Computed values

HSE06 hybrid DFT predicts that hafnium tin carbide MAX phase (No. 194) has a N(E) within ~0.2 eV of EF of 0.285 states/eV per atom.
rev-vdW-DF2 predicts that As2Ga4NSb (No. 121) (under 0.5 GPa) has a theoretical energy gap of 0.2 eV.
DD-RSH-CAM gives Ge2C3 (I-4m2) a theoretical Eg^dir of 2.077 eV.
DD-RSH-CAM gives CaCl4Na2 (No. 12) a theoretical Eg^dir of 8.859 eV.
r2SCAN meta-GGA predicts that C6V5Zr (No. 123) has a formation energy per atom of -0.5 eV atom⁻¹.
r2SCAN meta-GGA gives AsNb4O16Sb3 (No. 1) a lowest zone-centre optic mode frequency (negative when imaginary) of 64.54 1/cm, an ε∞ (isotropic average) of 5.130 and a static refractive index n(0) averaged over directions of 2.265.
BEEF-vdW predicts that O4TaTi (No. 109) has a theoretical energy gap of 0.0 eV.
DFT-LDA gives Ge3Y (No. 221) a N(E) within ~0.2 eV of EF of 0.503 states/eV per atom, a Voigt–Reuss–Hill shear modulus of 35.59 GPa, an isotropic Young's modulus in the Voigt–Reuss–Hill (VRH) scheme of 94.05 GPa, an elastic constant C11 of 117.3 GPa, an elastic constant C12 of 72.85 GPa and an elastic constant C44 of 48.78 GPa.
HSE06 hybrid DFT gives GeCu2O4 (Fddd) (+1% biaxial strain in the (110) plane) (remark: without LO-TO splitting) an ω_max(Γ) of 811 1/cm.
MACE-MPA-0 (machine-learned potential) predicts that Ca2GeMg2Si (No. 26) (remark: without LO-TO splitting) has an ω_max(Γ) of 263 1/cm.
HSE06 hybrid DFT gives wurtzite InP (P63mc) (-1.6% uniaxial strain along [11-20]) an atomic volume of 25 A^3/atom. Measurements on unstrained InP (F-43m) find a volume of 25.03 Å³/atom (diffraction).
HSE06+D3 predicts that carbon dioxide (CO2) (No. 136) (under 2 GPa) has an atomic volume of 13 A^3/atom. In the lab, CO2 (Pa-3) at ambient pressure shows a volume of 14.82 Å³/atom (150 K, diffraction).
MACE-MPA-0 (machine-learned potential) gives Au4EuLaPd6 (No. 71) a formation energy per atom of -0.6 eV atom⁻¹.
PET-OMAD-S (machine-learned potential) gives Ti3Mo3Si4 (Amm2) a formation energy per atom of -0.7 eV atom⁻¹.
vdW-DF predicts that hydrogen (H) (No. 205) (under 1 GPa) has an atomic volume of 10 A^3/atom.
HSE06+D3 predicts that Cl4GeSi (No. 31) (biaxially strained by +3% in the (100) plane, cell otherwise fixed) has an average nearest-neighbour interatomic distance of 2.091 angstrom, a d_min(Ge–first shell) of 2.146 angstrom and a d_max from Ge to its first coordination shell of 2.411 angstrom.
DFT (PBEsol) predicts that CaF6LiSc (No. 174) has an atomic volume of 11 A^3/atom.
DFT (PBEsol) gives AsBiNbTa (No. 25) a B0 of 148 GPa.
mTASK gives BaAg2SiS4 (I222) an electron effective mass m* of 0.36 m_0.
r2SCAN meta-GGA predicts that Y3CoAl3Sn2 (P-62m) has a bulk resistivity at room temperature of 32 μΩ cm.
RPA@r2SCAN predicts that HfO6SnZn2 (No. 146) has a formation energy per atom of -2.3 eV atom⁻¹.
TM predicts that rutile SnO2 (P42/mnm) (+1% biaxial strain in the (100) plane) has an elastic strain energy of 1.703 meV per atom and an average in-plane stress (tensile positive) of 2.524 GPa.
DFT (PBEsol) predicts that LiGaO2 (I41/amd) (remark: without LO-TO splitting) has an ω_max(Γ) of 574 1/cm.
PET-OMat-S (machine-learned potential) gives KSbTe2 (No. 166) a lowest zone-centre optic mode frequency (negative when imaginary) of 65.95 1/cm, an isotropic average of the lattice thermal conductivity tensor at room temperature of 1.060 W/(m·K), a κ_lat ⊥ c at room temperature of 1.199 W/(m·K), a c-axis κ_lat at room temperature of 0.784 W/(m·K) and a κl,avg (300 K, no isotope scattering) of 1.064 W/(m·K).